First-principles data

Compound  Space group  measured  Theory  Average volume per atom [Å³/atom]
barium strontium vanadium oxide BaSr2V2O8  R-3m, no. 166  -  r2SCAN+U  14.5
calcium lanthanum rhodium germanide CaLa2Rh4Ge3  P-4m2, no. 115  -  r2SCAN  19.6
Mg16Cr7PN24  Pm, no. 6  -  r2SCAN  11.6
intermetallic Mn2Fe3Ga3  Pmmm, no. 47  -  r2SCAN  12.9
Ru2WSi  I4/mmm  -  r2SCAN  13.9
intermetallic Fe7Ni5  Cmmm, no. 65  -  r2SCAN  11.4
Zn16Si15CAs16P16  C2, no. 5  -  r2SCANh  19.8
Ba2CuO2Br  R-3m, no. 166  volume 25.94 Å³/atom (diffraction)  r2SCAN+rVV10  25.7
tantalum iron silicide Ta4Fe4Si7  I4/mmm, no. 139  -  r2SCAN  13.1
intermetallic NaPd2Ag  I4/mmm, no. 139  -  r2SCAN  16.4
ordered ZnSe0.8S0.2  R3m, no. 160  -  r2SCAN+rVV10  21.9
hafnium gallium antimonide Hf10Ga3Sb3  Fmm2, no. 42  -  r2SCAN  20.3
indium telluride In3Te4  R-3m, no. 166  -  r2SCAN+rVV10  35.4
copper zinc chromium oxide Cu7ZnCr8O32  P-1, no. 2  -  r2SCAN+U  11.8
LiCa3SbO6  R-3c, no. 167  -  r2SCAN  12.5
AgAlSiSe4  I-4  -  r2SCAN+rVV10  24.9